First-principles data

With HSE06, we obtain for a (110)-oriented surface of Y4HfRh5 (P4/mmm, #123) (4.7 Å slab) a calculated E_gap of 0.00 eV.
With HSE03, we obtain for a (010)-oriented surface of Hg2Zn3Se4Te (R3m, #160) (8.4 Å slab) a calculated E_gap of 1.65 eV.
Calculations on a (110)-oriented surface of CrMnIrSi (F-43m, #216) (8.2 Å slab) with HSE06 (remark: doubtful) yield a calculated E_gap of 0.00 eV.
With HSE06, we obtain for a (010)-oriented surface of SrLaAgSe3 (P2_1/m, #11) (8.5 Å slab) a calculated E_gap of 2.47 eV.
Calculations on Pb4SnSSe4 (C2/m) with optB88-vdW yield a calculated E_gap of 0.30 eV.
Calculations on black P (Cmce) with r2SCAN+rVV10 yield a calculated E_gap of 0.00 eV. In experiments on P (Cmce), the band gap is 0.33 eV (black phosphorus (orthorhombic), 4.4 K, scanning tunneling spectroscopy).
Calculations on a (111)-oriented surface of Rb2RuI6 (Fm-3m, #225) (19.1 Å slab) with r2SCAN+rVV10 (remark: doubtful: the run may have ended in a false, metastable or unconverged electronic or spin state) yield a calculated E_gap of 0.00 eV.
With r²SCAN, we obtain for a film with its surfaces parallel to the (110) planes of Pd8Te (approx. thickness 12 Å, Pt instead of the outermost Pd) a calculated E_gap of 0.00 eV.
With LDA, we obtain for a (010)-oriented surface of Y6CSe5 (C2/m, #12) (5.9 Å slab) a calculated E_gap of 0.00 eV.
With TPSS, we obtain for Ba3HfZr2P6 (C2/m, #12) a calculated E_gap of 0.00 eV.
With r2SCAN+rVV10, we obtain for Al5P2AsSb2 (Imm2, #44) a calculated E_gap of 0.96 eV.
With HSEsol, we obtain for a (10-11)-oriented surface of Pd2CuSn4 (R-3m, #166) (11.0 Å slab) a calculated E_gap of 0.00 eV.
Calculations on a (100) film of YPd2Au8 (about 7 Å thick (on the ordered crystal's own axes)) with HISS yield a calculated E_gap of 0.00 eV.
Calculations on a (010)-oriented surface of Hf3Ti2C2N3 (Imm2, #44) (8.9 Å slab) with GGA-PBEsol yield a calculated E_gap of 0.00 eV.
With HSE06, we obtain for GeSc2Te4 (I-4m2, #119) a calculated E_gap of 0.81 eV.
Calculations on HfZrIr3W (R3m, #160) with r2SCAN+D3(BJ) yield a calculated E_gap of 0.00 eV.
With HSE06, we obtain for a (100)-oriented surface of SrIn2I4 (C2/m, #12) (12.2 Å slab) a calculated E_gap of 3.15 eV.
With HSE06+D3(BJ), we obtain for Hf2TiSnTe2S6 (Pm) a calculated E_gap of 0.00 eV.
Calculations on a (001)-oriented surface of Zr2ZnN (Cmcm, #63) (4.4 Å slab) with GGA-PBEsol yield a calculated E_gap of 0.00 eV.
With HSE06, we obtain for a (101)-oriented surface of Hf2Ni2Sn (P4_2/mnm, #136) (9.7 Å slab) a calculated E_gap of 0.00 eV.
With GGA-PBEsol, we obtain for the (110) surface of NbV4Mn5 (P4/mmm) (6.1 Å film) (remark: doubtful) a calculated E_gap of 0.00 eV.
With HISS, we obtain for the (001) surface of TiSnS4 (P21/c) (9.1 Å film) a calculated E_gap of 1.10 eV.
With HSE06, we obtain for the (101) surface of Ti3Cu2 (I4/mmm) (12.0 Å film) a calculated E_gap of 0.00 eV.
Calculations on a (100)-oriented surface of LaPt2Zn2 (I4/mmm, #139) (8.0 Å slab) with HISS yield a calculated E_gap of 0.00 eV.